[DFT-PBEsol] SnGeSi [P3m1, no. 156]: density of states within about 0.2 eV of the Fermi level = 0.045 states/eV per atom
[DFT (LDA)] CuSnO2 [I4mm]: volume = 15.1 Å³/atom
[DFT-PBEsol] Ge7Sn3 [Imm2]: energy of formation = 0.03 eV/atom
[rev-vdW-DF2] Ga3B3N4As2 [P-6m2, no. 187]: volume = 16.1 Å³/atom
[MACE-MPA-0 (machine-learned potential)] VTaCu6Se8 [P-4m2, no. 115], (001) in-plane biaxial strain of +2%: volume = 23.8 Å³/atom
[PET-OMat-S+D3(BJ) (machine-learned potential)] ordered In0.25Ga0.75N [P-4m2, no. 115]: energy of formation = -0.44 eV/atom
[DFT-r2SCAN] Sb3B5As8 [Pm, no. 6], with the lattice vectors of Al3B5As8 (remark: doubtful): density of states within about 0.4 eV of the Fermi level = 0.240 states/eV per atom
[SCAN] hexagonal diamond Si [P63/mmc]: theoretical band gap = 0.66 eV; vs measured: optical gap = 1.2 eV (4H, single crystal)
[PBE+D3(BJ)] MoWS2Se2 [P-6m2]: volume = 18.5 Å³/atom
[MACE-MPA-0 (machine-learned potential)] Hf2TaNbC4 [C2/m]: shear modulus (Hill average) = 213.2 GPa, Young's modulus (Hill average) = 523.4 GPa, Poisson's ratio (Hill average) = 0.227, longitudinal speed of sound in a polycrystal = 7.122 km/s, transverse speed of sound in a polycrystal = 4.231 km/s, elastic Debye temperature = 612.1 K
[DFT-PBE] Al2CuNiPr2 [Pm, no. 6]: lattice constant a = 7.162 Å, lattice constant b = 4.143 Å, lattice constant c = 12.42 Å, β of the conventional cell = 90.00 °
[PW91] ZnSnTe2 [P-6m2, no. 187]: hole mass (harmonic mean over directions) = 0.595 m_e
[DFT (LDA)] Sn4Ni3 [C2/m, no. 12], -1% uniaxial strain parallel to [010]: theoretical band gap = 0.00 eV; vs measured: unstrained Sn4Ni3 (C2/m): band gap = 0 eV (metallic, no gap)
[DFT (LDA)] IrPtSi2 [Pmc21]: theoretical band gap = 0.00 eV
[DFT-r2SCAN] wolframite TaInO4 [P2/c, no. 13] (remark: without LO-TO splitting): top optical phonon = 820 cm-1; vs measured: highest zone-centre phonon = 829 cm⁻¹ (powder, Raman scattering)
[DFT-HSE06] ordered Ge0.5Si0.5O2 [F-43m, no. 216]: theoretical band gap = 6.23 eV